{"compound": "orthorhombic PdAu₂In₃", "space_group": "Cmcm, #63", "method": "r2SCAN", "atomic volume [Å³/atom]": 20.2}
{"compound": "CsNaCdTe2", "space_group": "I-4m2", "method": "HSEsol", "atomic volume [Å³/atom]": 35.3}
{"compound": "BaCa2F6", "space_group": "Immm", "method": "r2SCAN", "atomic volume [Å³/atom]": 15.5}
{"compound": "cubic Mn₃CoGe", "space_group": "P2₁3, #198", "method": "r2SCAN", "atomic volume [Å³/atom]": 13.2}
{"compound": "rhombohedral BaReF₆", "space_group": "R-3, #148", "method": "r2SCAN", "atomic volume [Å³/atom]": 14.4}
{"compound": "TbPd2Ge", "space_group": "Pnma", "method": "PBE", "atomic volume [Å³/atom]": 18.6}
{"compound": "Ba6NiHgSn", "space_group": "Immm", "method": "r2SCAN", "atomic volume [Å³/atom]": 42.1}
{"compound": "FeB-type thorium monosilicide", "method": "r2SCAN", "atomic volume [Å³/atom]": 24.4, "measured": "volume = 24.08 Å³/atom (diffraction)"}
{"compound": "Sm5Ge3C", "space_group": "P63/mcm", "method": "r2SCAN", "atomic volume [Å³/atom]": 24.3}
{"compound": "tetragonal ScNi₂Si₂", "space_group": "I4/mmm, #139", "method": "r2SCAN", "atomic volume [Å³/atom]": 13.7}
{"compound": "monoclinic Li₄₇N₁₁Te₇", "space_group": "Cm, #8", "method": "r2SCAN", "atomic volume [Å³/atom]": 12.8}
{"compound": "orthorhombic CsAuSb", "space_group": "Cmcm, #63", "method": "r2SCAN", "atomic volume [Å³/atom]": 39.4}